According to RPBE, ScSbGe2Te2 (space group P4mm) (remark: doubtful: it includes the strain energy of another functional's geometry) has an enthalpy of formation of -0.2 eV per atom.
According to PET-OMat-S (machine-learned potential), L12 PdAu₃ (-1.5% axial strain in the [001] direction) has a min. optical phonon freq. at Γ (imag. as negative) of 84.03 1/cm.
According to PBE, TiNbC₂ (space group P4/mmm, tetragonal) has a Debye temperature from elastic wave velocities of 851.8 K.
According to PET-OMAD-S (machine-learned potential), ordered BaZr₀.₅Ti₀.₅Te₃ (space group P3̄m1, trigonal) has a C11 of 57.22 GPa, a C12 of 34.97 GPa, a C13 of 18.07 GPa, a C33 of 69.64 GPa and a C44 of -1.61 GPa.
According to PBE, Ga2NAs (space group R3m) (+1.5% uniaxial strain along [1-100]) has a mean transverse normal strain of -0.413 %.
At the PBEsol level, NaLi₂Sc₃N₃Cl₃ (space group Cm, monoclinic) (+2.4% biaxial strain parallel to (010), zero out-of-plane strain) shows a calculated minimum direct band gap of 3.459 eV.
At the CHGNet 0.3.0 (machine-learned potential) level, ordered LiZn₀.₅Cd₀.₅P (space group P4̄m2, tetragonal) (-1% axial strain in the [100] direction) shows an elastic strain energy of 0.148 meV per atom and a longitudinal stress in uniaxial tension (+) or compression (−) of -0.274 GPa.
According to LDA, Rb₂Cs₂PCl (space group R3̄m, rhombohedral) has a bulk modulus B of 13 GPa.
According to PBE, B20 RuGe (space group P2₁3, cubic) (remark: doubtful: the gap is so narrow that the bands may be crossed or inverted) has a calculated minimum direct band gap of 0.232 eV. In the lab, RuGe (P213) shows a band gap of 0.15 eV (B20 cubic, ceramic, electrical resistivity).
According to PBE, Na₂CoSnO₄ (space group C2/m, monoclinic) (-2% equibiaxial strain in (001)) (remark: doubtful) has a hole eff. mass (directional harmonic avg.) of 5.234 m_0.
At the r2SCAN level, Ti₂Ni₂GaP (space group R3m, rhombohedral) shows an average volume per atom of 14 Å3/atom.
At the PBEsol level, BaPbTi2O6 (space group Pmm2) shows a ρ of 7.082 g/cm³, a nearest-neighbor distance averaged over all atoms of 2.033 angstrom, a unit-cell parameter a of 3.929 angstrom, a b lattice parameter of 5.634 angstrom, a lattice constant c of 5.681 angstrom and a ⟨d⟩ from the Pb site to its 12 NNs of 2.820 angstrom.
At the PET-OMat-S (machine-learned potential) level, AgCuNiSn (space group F-43m) shows an enthalpy of formation of 0.1 eV per atom.
At the HSE06@PBE level, Cd2Sb2O7 (space group Fd-3m) shows a calculated electronic band gap of 2.1 eV.
At the LDA level, Cs2PbGeI6 (space group P4/mmm) (remark: doubtful: it includes the strain energy of another functional's geometry) shows an enthalpy of formation of -1.3 eV per atom.
At the LDA level, ordered Ta₀.₅Nb₀.₅C (space group P4/mmm, tetragonal) shows an average volume per atom of 11 Å3/atom.